[r2SCAN] Pb2SSe (R-3m) (remark: doubtful: it includes the strain energy of another functional's geometry): relative total energy (R3m phase taken as zero) = -258.7 meV per atom
[r²SCAN+D3(BJ)] Ag3Cu3Sn2 (Pm): average DOS within approximately ±0.4 eV of the Fermi level = 0.250 states/eV per atom
[optB88-vdW] GeBi2Te4 (R-3m), -3% biaxial strain in the (0001) plane: ΔE vs. the undeformed cell = 14.64 meV per atom, mean in-plane normal stress in the tension-positive convention = -2.227 GPa
[rigid-ion Morse (force field)] BaZrTi2O7 (Imma): bulk modulus K = 162 GPa
[r²SCAN+rVV10] Nb4TaVC2N4 (Cm), +2% uniaxial strain along [100], other dimensions held: average DOS within approximately ±0.4 eV of the Fermi level = 0.486 states/eV per atom
[r2SCAN] Hf2MoTiO8 (P-42m): largest atomic spin magnetic moment = 1.645 μB
[PET-OMat-S (machine-learned potential)] CaCuV4O12 (P-1), +1.5% biaxial strain in the (001) plane: volume per atom = 14.5 Å³/atom
[MACE-MPA-0 (machine-learned potential)] InGa3O6 (R-3): volume per atom = 10.8 Å³/atom
[LDA] rock-salt SnSe (Fm-3m): volume per atom = 26.3 Å³/atom; vs observed: volume = 27.27 Å³/atom (diffraction)
[r2SCAN] KZnP (P6_3/mmc), +2% biaxial strain in the (0001) plane: volume per atom = 24.7 Å³/atom; vs observed: unstrained KZnP (P63/mmc): volume = 24.48 Å³/atom (diffraction)
[PBEsol] 15R-zinc(II) sulfide (R3m), -3.6% uniaxial strain along [11-20], other dimensions held: calculated direct gap Eg,dir = 2.122 eV; vs observed: unstrained ZnS (zinc blende, F-43m): band gap = 3.7 eV
[revPBE] HfSiC2 (R3m): calculated direct gap Eg,dir = 1.293 eV